Q: What does GGA-PBEsol give for B1 scandium(III) nitride (lattice fixed to that of HfN)?
A: The bulk elastic modulus is 204 GPa.
Measurements on ScN (Fm-3m) find a bulk modulus of 221 GPa (powder, synchrotron XRD in a diamond anvil cell to 53.9 GPa).

Task: estimate the DFT-LDA result for GeSi2N4 [R3m] (at 16 GPa).
Answer: hole effective mass (harmonic mean over directions) 0.856 m0

Q: What does DFT-LDA give for 2H-tungsten(IV) selenide [No. 194] (biaxial ε_∥ = -3%, (0001) plane)?
A: The hole effective mass (harmonic mean over directions) is 0.484 m0.
As measured, WSe2 (2H (Bernal-stacked) bilayer, P63/mmc) has a hole mass of 0.38 m_e (few layers, 2 layers, scanning SET compressibility).

Q: What does TPSS give for AuCu3-type LaBi3?
A: The DOS within ~0.2 eV of E_F is 0.568 states/eV per atom.

Q: What does DFT-LDA give for Rb2PtC2 [No. 164] (remark: without LO-TO splitting)?
A: The maximum zone-center phonon frequency (no LO-TO splitting) is 1812 cm-1.
In experiments on it, the highest zone-centre phonon is 1833 cm⁻¹ (powder, Raman).

Task: estimate the GGA-PBE result for 4H-carborundum [No. 186] (biaxial ε_∥ = +2%, (0001) plane).
Answer: ε_⊥ (normal to the (0001) plane) -0.359 %

Task: estimate the GGA-PBE result for AgCu5Sn2 [No. 6] (+1.6% uniaxial strain parallel to [001]).
Answer: DOS within ~0.2 eV of E_F 0.273 states/eV per atom, strain energy E_s 0.914 meV/atom and stress along the uniaxial loading direction (positive for tension) 1.191 GPa

Task: estimate the MEAM (force field) result for MnCoNi6 [No. 12] (biaxial ε_∥ = +1%, (001) plane).
Answer: strain energy E_s 1.942 meV/atom and mean in-plane stress (negative in compression) 2.760 GPa